Calculated properties

Task: estimate the DFT (PBE) result for CoAg2Cu in R3m, No. 160 (-3% uniaxial strain along [0001]).
Answer: a 2.778 angstrom, unit-cell edge length c 26.18 angstrom, mass density 9.624 g/cc, mean nearest-neighbour distance 2.602 angstrom, distance from copper to the closest atom in its first coordination shell 2.489 angstrom and d_max from Cu to its first coordination shell 2.778 angstrom

Q: What does GFN1-xTB (tight binding) give for a free-standing 2D crystal of niobium diselenide (+1% uniaxial strain in its plane, at right angles to a shortest lattice vector) (remark: without LO-TO splitting)?
A: The ω_max(Γ) is 266 cm⁻¹.

Task: estimate the HSE03 result for trigonal GST-147 (remark: doubtful: the step to a band edge, which was taken from another method's bands, may not hold here).
Answer: theoretical direct band gap 0.274 eV

Task: estimate the PW91 result for a sheet of GaSe (+1% uniaxial strain along a shortest lattice vector, other dimensions held).
Answer: ionisation energy 5.9 eV

Task: estimate the DFT (PBE) result for Ga7YP8 in P3m1, No. 156.
Answer: average volume per atom 22 Å³/atom

Task: estimate the DFT (PBEsol) result for Bi2AuCuS4 in Pm, No. 6.
Answer: average volume per atom 22 Å³/atom

Task: estimate the DFT (PBE) result for wurtzite aluminum antimonide in P6_3mc, No. 186.
Answer: theoretical band gap 1.0 eV
Measurements on AlSb (F-43m) find a band gap of 1.6 eV.

Q: What does PW91 give for B2AsSb in P3m1, No. 156?
A: The min. optical phonon freq. at Γ (imag. as negative) is 107.1 cm⁻¹.

Task: estimate the r2SCAN meta-GGA result for a free-standing 2D crystal of TaMoSe4 (+3% uniaxial strain in its plane, at right angles to a shortest lattice vector).
Answer: min. optical phonon freq. at Γ (imag. as negative) 92.42 cm⁻¹

Task: estimate the PBE0 result for LuAP in R-3c, No. 167 (on the lattice of ScAlO3).
Answer: theoretical band gap 8.1 eV

Q: What does SevenNet-l3i5 (machine-learned potential) give for ordered SnSi1.5Ge1.5C in R3m, No. 160 (+2.4% biaxial strain in the (0001) plane)?
A: The strain energy is 2.764 meV per atom and the mean in-plane normal stress in the tension-positive convention is 0.998 GPa.

Task: estimate the r2SCAN meta-GGA result for BaAl2SnO6 in P4/mmm.
Answer: near-Fermi-level density of states (DOS, window half-width ≈ 0.2 eV) 0.132 states/eV per atom

Q: What does DFT (PBEsol) give for Sn3Ge3Si4 in Imm2 (-0.75% biaxial strain in the (001) plane)?
A: The average volume per atom is 25 Å³/atom.

Task: estimate the DFT (PBEsol) result for DyNbS4 in I-4m2, No. 119 (at 3 GPa) (remark: doubtful).
Answer: near-Fermi-level density of states (DOS, window half-width ≈ 0.2 eV) 1.611 states/eV per atom

Task: estimate the DFT (PBE) result for RuSi2 in P6/mmm (remark: doubtful).
Answer: average Fermi velocity 5.109 10⁵ m/s

Q: What does DFT (PBE) give for B3NP2 in P3m1, No. 156 (+1.5% uniaxial strain along [11-20])?
A: The mean transverse strain ε_trans is -0.258 %.